DFT (LDA) run on trigonal SrRu2O6 (space group P-31m, trigonal) finished: lowest zone-centre optic mode frequency (negative when imaginary) = 103.8 1/cm
rVV10 run on triclinic AsSBr (space group P-1, triclinic), P = 6 GPa finished: mean atomic volume = 22.2 Å^3/atom
DFT-PBEsol run on tetragonal ordered In0.5Ga0.5Ni (space group P4/mmm, tetragonal) finished: theoretical energy gap = 0.00 eV
DFT-PBEsol run on orthorhombic Ga2AlN2P (space group Imm2, orthorhombic), (100) in-plane biaxial strain of +1.5%, no out-of-plane cell relaxation finished: strain energy = 6.459 meV per atom, half-trace of the in-plane stress tensor (compression negative) = 5.017 GPa
r²SCAN+rVV10 run on tetragonal Ti2Ru (space group P4/mmm, tetragonal) finished: density of states N(E) averaged over approximately EF ± 0.2 eV = 0.826 states/eV per atom
DFT-PBEsol run on tetragonal AlB4P4Sb (space group I-4, tetragonal) finished: transverse wave speed cT in a polycrystalline solid = 5.290 km s⁻¹, Debye temperature (elastic) = 717.2 K
DFT-r2SCAN run on orthorhombic Zn3Cd2In2S8 (space group F222, orthorhombic), biaxially strained by -3.6% in the (001) plane finished: theoretical min. direct gap = 1.708 eV
DFT-PBEsol run on triclinic lithium niobate (LiNbO3) (space group P-1, triclinic) finished: mean atomic volume = 12.2 Å^3/atom [expt.: LiNbO3 (R3c): volume = 10.62 Å³/atom (300 K, diffraction)]